DFT results

[DFT-r2SCAN] magnesium boronitride (space group P6_3/mmc, hexagonal), under uniaxial strain of +3% in the [1-100] direction: lowest ω_opt(Γ) (< 0 if imaginary) = 50.58 cm-1, direction-averaged optical dielectric constant = 3.855, isotropically averaged refractive index n(λ → ∞) = 1.964
[WC] hafnium(IV) silicate (space group I4_1/amd, tetragonal): theoretical band gap Eg = 5.34 eV [lab value: HfSiO4 (amorphous): band gap = 6.0 eV]
[DFT-r2SCAN] Mo6ZnSi (space group Pm-3): cell volume per atom = 14.7 Å3/atom
[vdW-DF-cx] WSeTe (space group C2/m, monoclinic), (100) biaxial strain, ε = -2%: near-Fermi-level density of states (DOS, window half-width ≈ 0.2 eV) = 0.282 states/eV per atom, total energy per atom referenced to zero strain = 11.83 meV/atom, ⟨σ∥⟩ (tension positive) = -4.067 GPa
[r2SCAN+rVV10] ZnHfO3 (space group R-3, rhombohedral): electron effective mass m* = 0.40 m_e
[revTPSS] Nb2VRh (space group P4/mmm, tetragonal), (001) biaxial strain, ε = +4.5%: near-Fermi-level density of states (DOS, window half-width ≈ 0.2 eV) = 0.975 states/eV per atom, mean carrier speed at the Fermi energy = 3.027 10⁵ m/s, total energy per atom referenced to zero strain = 58.02 meV/atom, ⟨σ∥⟩ (tension positive) = 12.62 GPa
[DFT-PBEsol] Ba2TiNbO6 (space group Fm-3m, cubic), at 6 GPa: near-Fermi-level density of states (DOS, window half-width ≈ 0.2 eV) = 0.198 states/eV per atom
[rSCAN] ordered MoSn1.5Si0.5 (space group Fmm2, orthorhombic): near-Fermi-level density of states (DOS, window half-width ≈ 0.2 eV) = 0.383 states/eV per atom
[DFT-HSE06] Cr3Si-type Nb3Rh, under uniaxial strain of -1% in the [110] direction: lowest ω_opt(Γ) (< 0 if imaginary) = 111.2 cm-1
[PET-MAD-S 1.6 (machine-learned potential)] Na4ZnAs2 (space group R-3m, rhombohedral): bulk modulus B = 23 GPa
[DFT-HSE06] NbCu2Al3 (space group P4/mmm, tetragonal): theoretical band gap Eg = 0.00 eV
[PBE0] ruthenium tribromide (space group C2/m, monoclinic): magnetic moment = 0.25 Bohr magnetons per atom
[DFT-r2SCAN] CaZr2TeO8 (space group Cmmm, orthorhombic): lowest ω_opt(Γ) (< 0 if imaginary) = 103.0 cm-1
[MS-B86bl] IrC2 (space group Immm, orthorhombic): formation energy from the elements = 1.10 eV/atom
[DFT-HSE06] Ba2Ca2O2SeTe (space group P3m1, trigonal): theoretical band gap Eg = 2.99 eV
[PET-MAD-S 1.6 (machine-learned potential)] ordered La2Se2.5S0.5 (space group P-1, triclinic): cell volume per atom = 33.7 Å3/atom
[DFT-r2SCAN] Ca3LaAl8 (space group P3m1, trigonal): basal-plane resistivity due to electron-phonon scattering at room temperature = 30.55 μΩ·cm, phonon-limited electrical resistivity ρc at room temperature = 31.17 μΩ·cm, electron-phonon coupling constant λ = 0.394, mean free path le of conduction electrons at room temperature = 6.786 nm
[WC] Mg3Zn2O5 (space group R-3m): formation energy from the elements = -2.34 eV/atom
[DFT-PBEsol] Ga2Al2PSb3 (space group Fmm2, orthorhombic): reciprocal of the direction-averaged inverse hole effective mass = 0.148 m_e, G_VRH = 33.63 GPa, E_VRH = 84.89 GPa, highest zone-center phonon frequency of the computed cell = 394.4 cm-1, ν_VRH = 0.262, empirically predicted hardness HV = 5.078 GPa
[DFT-PBEsol] SrCa3Ag6In2 (space group R3m, rhombohedral): bulk modulus B = 59 GPa
[DFT-r2SCAN] CrB-type yttrium monosilicide (space group Cmcm, orthorhombic), (100) biaxial strain, ε = -1.5%: longest Si bond length in the first coordination shell = 2.466 angstrom, strain component in the direction normal to (100) = 0.943 %
[PET-OMat-S+D3(BJ) (machine-learned potential)] ordered In0.5Ga0.5P (space group P3m1, trigonal): cell volume per atom = 22.9 Å3/atom
[SevenNet-l3i5 (machine-learned potential)] Cs2PdF6 (space group P-3m1, trigonal): cell volume per atom = 19.9 Å3/atom [lab value: Cs2PdF6 (Fm-3m): volume = 20.25 Å³/atom (diffraction)]
[EAM (force field)] CoNiFe (space group Imm2, orthorhombic): G_VRH = 54.39 GPa, E_VRH = 146.1 GPa, ν_VRH = 0.343, aggregate compressional wave velocity VP = 5.158 km s⁻¹, polycrystalline transverse sound velocity = 2.519 km s⁻¹, θD from the mean sound velocity = 376.5 K [lab value: CoNiFe (alloy, Fm-3m): shear modulus = 65 GPa (isotropic average from single-crystal sound velocities), Poisson's ratio = 0.34 (isotropic average from single-crystal sound velocities); CoNiFe (fcc, Fm-3m): Young's modulus = 162.3 GPa (tensile test)]
[DFT (LDA)] BaLa2HfO6 (space group R3, rhombohedral) (remark: doubtful: it includes the strain energy of another functional's geometry): formation energy from the elements = -3.57 eV/atom
[DFT-PBEsol] GeSi2 (space group I4_1/amd, tetragonal), (001) biaxial strain, ε = +1.6%: total energy per atom referenced to zero strain = 5.059 meV/atom, ⟨σ∥⟩ (tension positive) = 2.387 GPa
[SevenNet-0 (machine-learned potential)] ordered Rb0.5Li0.5O (space group P6_3/mmc, hexagonal): C44 = 19.17 GPa, ν_VRH = 0.309, aggregate compressional wave velocity VP = 5.013 km s⁻¹, polycrystalline transverse sound velocity = 2.637 km s⁻¹, θD from the mean sound velocity = 363.1 K
[DFT-HSE06] Cu4SnSb (space group P4/mmm, tetragonal), at the lattice parameters of Ag4SnSb: theoretical band gap Eg = 0.00 eV
[PET-OMat-S (machine-learned potential)] ZrNbZn6 (space group P4/mmm, tetragonal): G_VRH = 53.92 GPa, E_VRH = 137.3 GPa, C11 = 142.1 GPa, C12 = 79.51 GPa, C13 = 79.20 GPa, C33 = 147.0 GPa
[DFT-r2SCAN] Ga2AlN3 (space group P3m1, trigonal), at 10 GPa: dilatation ΔV/V = -4.418 %
[MS2] ZrWO4 (space group Cmmm, orthorhombic): near-Fermi-level density of states (DOS, window half-width ≈ 0.2 eV) = 0.768 states/eV per atom
[HSE06+D3(BJ)] germanium(IV) selenide (space group R-3m, rhombohedral), at the lattice parameters of HfSe2 (remark: doubtful): theoretical minimum direct band gap = 0.682 eV [lab value: unstrained GeSe2 (P21/c): band gap = 2.74 eV (at an unstated temperature)]